Simulation summary

AgZr2Au3 intermetallic (No. 123) / PET-OMAD-S (machine-learned potential) (remark: doubtful: the cell is unstable against strain in DFT) / elastic stiffness constant C11: 120.8 GPa / elastic stiffness constant C12: 132.4 GPa / elastic stiffness constant C13: 136.0 GPa / elastic stiffness constant C33: 136.1 GPa / elastic stiffness constant C44: 56.06 GPa
Nb3CuAu2Zn6 intermetallic (No. 65), under uniaxial strain of -1.2% in the [010] direction / vdW-DF2 / electronic DOS in a window of about ±0.4 eV centered on the Fermi energy: 0.462 states/eV per atom / strain-induced change in total energy: 0.303 meV per atom / uniaxial stress σ (positive in tension): -0.545 GPa
MgHg5Se4Te2 (No. 156), -2% (0001) biaxial strain / r²SCAN / strain-induced change in total energy: 6.108 meV per atom / ⟨σ_∥⟩ (tension positive): -1.586 GPa
HfAs2 (P4/nmm) / HSE / volume per atom: 19 A^3/atom
Mg2CdO3 (magnesium cadmium oxide) (No. 164), at 6 GPa / evGW0@PBEsol / calculated min. direct gap: 4.281 eV
ordered PbHf0.5Ti0.5O3 (No. 44), at 4 GPa / optB86b-vdW / calculated energy band gap: 1.5 eV
MgBe2Sb2 (magnesium beryllium antimonide) (No. 164) / r²SCAN / volume per atom: 20 A^3/atom
MgZn2O3 (magnesium zinc oxide) (No. 139) / PBEsol on HSE06 bands + SOC / mean mobility of electrons over crystal directions at 300 K: 313.9 cm2/V·s / basal-plane component of the electron mobility tensor at 300 K: 317.4 cm2/V·s / c-axis electron mobility μ_n (300 K): 307.1 cm2/V·s / mean μ_e in the strained plane at 300 K: 317.4 cm2/V·s / electron mobility perpendicular to the strained plane at 300 K: 307.1 cm2/V·s
LiAgIn2Te4 (lithium silver indium telluride) (No. 82) / GGA-PBEsol / harmonic average of the effective mass of holes over crystal directions: 0.247 mₑ / Hill shear modulus: 12.16 GPa / Young's modulus (Voigt–Reuss–Hill average): 32.52 GPa / elastic stiffness constant C11: 42.94 GPa / elastic stiffness constant C12: 27.81 GPa
Ba2NI (No. 194), at 0.5 GPa / GGA-PBEsol / volume per atom: 30 A^3/atom
Pb5C4Ge (No. 119), +1% biaxial (001) strain at constant perpendicular cell length / HSE / calculated energy band gap: 0.0 eV
β-Si3N4, +2.25% shear, axes [0001] and [1-100] / GGA-PBEsol / lowest zone-center optical phonon frequency (negative if imaginary): 174.1 1/cm / average ε_∞: 4.320 / long-wavelength refractive index n_∞ averaged over polarisation directions: 2.079; vs experimental value: unstrained Si3N4 (P63/m): electronic permittivity 4; unstrained Si3N4 (β, P63/m): refractive index 2.05 (at 589 nm, least principal value)
ordered Cs1.5Rb0.5Se (No. 115) / PBEsol+D3(BJ) / formation energy: -1.1 eV per atom
KLa2NbO6 (potassium lanthanum niobium oxide) (No. 12), +2% biaxial (001) strain at constant perpendicular cell length / GGA-PBEsol / calculated energy band gap: 3.8 eV
YScZn2 intermetallic (No. 123) / LDA / electronic DOS in a window of about ±0.2 eV centered on the Fermi energy: 1.062 states/eV per atom / mean Fermi speed: 2.328 10⁵ m/s
ordered Rb0.5K0.5CaAs (No. 99) / PET-OMat-S (machine-learned potential) / Hill shear modulus: 9.89 GPa / Young's modulus (Voigt–Reuss–Hill average): 25.61 GPa / elastic stiffness constant C11: 41.72 GPa / elastic stiffness constant C12: 4.48 GPa / elastic stiffness constant C13: 14.86 GPa / elastic stiffness constant C33: 34.74 GPa
Ba2MgInAu4Zn4 (No. 12) / r²SCAN / electronic DOS in a window of about ±0.4 eV centered on the Fermi energy: 0.419 states/eV per atom / max. Γ phonon freq. (computed cell): 215.8 1/cm / mixing energy relative to BaMgAu2Zn2 and BaInAu2Zn2 in the P-3m1 structure: -0.686 meV per atom
Y3CoAl3Sn2 intermetallic (No. 189) / HSE12s (remark: without LO-TO splitting) / highest-frequency Γ mode without LO–TO splitting: 331 1/cm
Cs4AuCuAs2 (cesium gold copper arsenide) (No. 12) / DD-r²SCANH / calculated energy band gap: 1.9 eV
TaNb4 (R-3m) / MACE-MPA-0 (machine-learned potential) (remark: doubtful: it relaxed to a cell whose proportions differ from the given one's by over 8%; without LO-TO splitting) / highest-frequency Γ mode without LO–TO splitting: 203 1/cm
ordered VI0.25Br1.75 (No. 156) / r²SCAN+D3(BJ) (remark: not the ground state) / effective mass of electrons: 1.22 mₑ
SnCdSe2 (tin cadmium selenide) (No. 59), using the SnZnSe2 cell parameters / optPBE-vdW / reflectance R at λ = 589 nm: 50.20 % / refractive index at a wavelength of 589 nm: 4.365 / refractive index at a wavelength of 193 nm: 1.262 / extinction coefficient κ (λ = 193 nm): 1.838
AgCr4NiSe8 (silver chromium nickel selenide) (No. 216) / PBEsol+DMFT / largest persistent d-electron local moment in the paramagnet: 3.044 μ_B / maximum equal-time d-shell moment: 3.301 μ_B
Rb2ZnGeSe4 (I-42m), -3% biaxial strain in the (100) plane / GGA-PBEsol / static ε_r: 9
YZrNi4Al2 intermetallic (No. 187), using the ScZrNi4Al2 cell parameters / r²SCAN / electronic DOS in a window of about ±0.2 eV centered on the Fermi energy: 0.685 states/eV per atom
half-Heusler YPdSb, -1.2% (001) biaxial strain / B3LYP / calculated min. direct gap: 1.706 eV
Hf2ZrS2Se4 (No. 12), -3% (001) biaxial strain / rVV10 / volume per atom: 24 A^3/atom
CdTe (cadmium telluride) (No. 194) / GGA-PBEsol / volume per atom: 27 A^3/atom; vs experimental value: CdTe (F-43m): volume 34.01 Å³/atom (diffraction)
NaAuAl2Se4 (sodium gold aluminum selenide) (No. 82) / PET-MAD-S 1.6 (machine-learned potential) / max. Γ phonon freq. (computed cell): 359.2 1/cm
Zr4PtGe (zirconium platinum germanide) (No. 97) / GGA-PBEsol / basal-plane ρλ: 16.69 10⁻¹⁶ Ω m² / ρλ figure of merit for c-axis transport: 15.13 10⁻¹⁶ Ω m² / Poisson's ratio (Hill): 0.374 / longitudinal sound velocity v_l (polycrystalline): 4.553 km/s / aggregate shear-wave velocity V_S: 2.040 km/s / Debye temperature from elastic constants: 254.2 K
Sc6SnSi2Te3 (C2/m) / rev-vdW-DF2 (remark: doubtful: it includes the strain energy of another functional's geometry) / formation energy: -1.0 eV per atom
ordered MgS0.8Te0.2 (No. 119), +2% biaxial (001) strain at constant perpendicular cell length / r²SCAN / calculated energy band gap: 2.2 eV